Simulation summary

SevenNet-l3i5 (machine-learned potential) predicts that Al₅NAs₂PSb (space group No. 8) has a volume per atom of 20.8 A^3/atom.
r2SCAN gives Ag2CO3 (space group P21/m) (at 5 GPa) a longest C bond length in the first coordination shell of 1.296 angstrom and a relative volume variation of -7.687 %.
PBEsol predicts that FeAlSr₂O₆ (space group No. 225) (remark: not the ground state) has a Voigt-Reuss-Hill Poisson ratio ν_VRH of 0.251, a polycrystalline longitudinal sound velocity of 7.646 km s⁻¹, a polycrystalline transverse sound velocity of 4.411 km s⁻¹ and a θ_D from elastic constants of 663.5 K.
rVV10 gives SnGa₂Si₃O₁₁ (space group No. 1) an arithmetic mean of the Voigt and Reuss shear moduli of 29.24 GPa, an aggregate Young's modulus Y (VRH) of 72.26 GPa and a Voigt-Reuss-Hill Poisson ratio ν_VRH of 0.235.
MACE-MPA-0 (machine-learned potential) gives Ga₃AlN₂Sb₂ (space group No. 156) a formation energy per atom of -0.06 eV atom⁻¹.
r2SCAN predicts that MoHfP (space group No. 189) has a phonon resistivity ρ_ph perpendicular to c at room temperature of 66.42 μΩ-cm, a c-axis electron-phonon resistivity at room temperature of 27.03 μΩ-cm, an electron-phonon coupling strength λ of 0.275 and an electronic MFP λ_e (T = 300 K) of 6.702 nm.
PBEsol gives Hf2AlSiGe (space group Imm2) (remark: without LO-TO splitting) a top zone-centre optical mode of 427 cm^-1.
r2SCAN gives HgCs₂Cl (space group No. 63) a volume per atom of 47.5 A^3/atom.
HSE06 gives Al₂Ag₂STe₂Se (space group No. 5) a calculated band gap of 2.11 eV.
HSE06 predicts that ZnHg₂MgSe₄ (space group No. 160) (under uniaxial strain of +2.4% in the [0001] direction) has a calculated minimum direct energy gap of 0.866 eV.
PBEsol predicts that CsLi₂I₃ (space group No. 115) (at p = 4 GPa) has a volume per atom of 30.4 A^3/atom.
r2SCAN+rVV10 predicts that Ba6S5Te (space group C2/m) has a formation energy per atom of -2.41 eV atom⁻¹.
HISS predicts that Cd3HgZn2Te6 (space group Cm) (+2% biaxial strain in the (100) plane) has a volume per atom of 33.0 A^3/atom.
r2SCAN+rVV10+SOC gives Pb₄CaS₅ (space group No. 87) a calculated band gap of 0.86 eV.
PBEsol gives Ta₈Si₃C (space group No. 164) a compression modulus of 192 GPa.
r2SCAN gives Ti₆SeO₅ (space group No. 189) an a-axis length of 5.082 angstrom, a unit-cell parameter c of 5.836 angstrom, a mass density of 5.675 g/cm3, a mean nearest-neighbour distance of 2.197 angstrom, a shortest O–X distance (X in the first shell) of 2.155 angstrom and a longest O bond length in the first coordination shell of 2.294 angstrom.
PBEsol predicts that Na₆AsPS₈ (space group No. 6) has a compression modulus of 23 GPa.
LDA predicts that Pt₃Zr₃Ge₂C (space group No. 119) has a volume per atom of 18.0 A^3/atom.
HSE06 gives Na₃KTe₂ (space group No. 115) (remark: doubtful) a hole conductivity effective mass (directional harmonic mean) of 0.940 mₑ.
PBEsol gives BaSnO2 (space group Pmmn) (remark: doubtful) a CBM effective mass of 0.97 mₑ.
AM05 gives AlLaF₆ (space group No. 148) a formation energy per atom of -3.97 eV atom⁻¹.
r2SCAN predicts that CdSe (space group No. 12) has a volume per atom of 23.0 A^3/atom. In experiments on CdSe (P63mc), the volume is 28.05 Å³/atom (diffraction).
PET-MAD-S 1.6 (machine-learned potential) predicts that NaRbS (space group No. 129) (under uniaxial strain of +0.5% in the [001] direction) has an E_strained − E_unstrained of 0.051 meV per atom and a longitudinal stress in uniaxial tension (+) or compression (−) of 0.117 GPa.
GFN1-xTB (tight binding) gives InAl4P5 (space group R3m) a lowest q = 0 optical phonon frequency ν_opt (minus sign if imaginary) of 42.94 cm^-1.
PBEsol predicts that B₄SbAs₃ (space group No. 215) has a calculated band gap of 0.90 eV.
HSE06 predicts that AuNi₂La₃ (space group No. 123) (fixed Y₃Ni₂Au cell) (remark: without LO-TO splitting) has a top zone-centre optical mode of 140 cm^-1.
HSE06 gives RbK2Nb3O9 (space group P3m1) (remark: doubtful: it includes the strain energy of another functional's geometry) a KNbO₃–RbNbO₃ mixing energy (R3m endmembers as reference) of 2.386 meV per atom.
GFN1-xTB (tight binding) gives GaAlInP₃ (space group No. 9) a polycrystalline longitudinal sound velocity of 5.671 km s⁻¹, a polycrystalline transverse sound velocity of 3.061 km s⁻¹ and a θ_D from elastic constants of 357.3 K.
r2SCAN+D3(BJ) gives Zn₃BeS₄ (space group No. 121) a mean electronic dielectric constant ε_∞ of 5.327, a long-wavelength index of refraction (isotropic average) of 2.308 and a birefringence n_∥ − n_⊥ relative to the optic axis of -0.007.
PET-OMat-S (machine-learned potential) gives Hg₅SSe₃Te (space group No. 44) an arithmetic mean of the Voigt and Reuss shear moduli of 14.15 GPa, an aggregate Young's modulus Y (VRH) of 37.97 GPa, a Voigt-Reuss-Hill Poisson ratio ν_VRH of 0.342, a polycrystalline longitudinal sound velocity of 2.811 km s⁻¹, a polycrystalline transverse sound velocity of 1.378 km s⁻¹ and a θ_D from elastic constants of 146.4 K.
PBEsol gives Ba₄SiGeO₈ (space group No. 31) a lowest q = 0 optical phonon frequency ν_opt (minus sign if imaginary) of 23.50 cm^-1.
LDA predicts that Ca2La4Sn2CN (space group I4/mmm) has a D(E) averaged from about 0.4 eV below to about 0.4 eV above E_F of 0.351 states/eV per atom.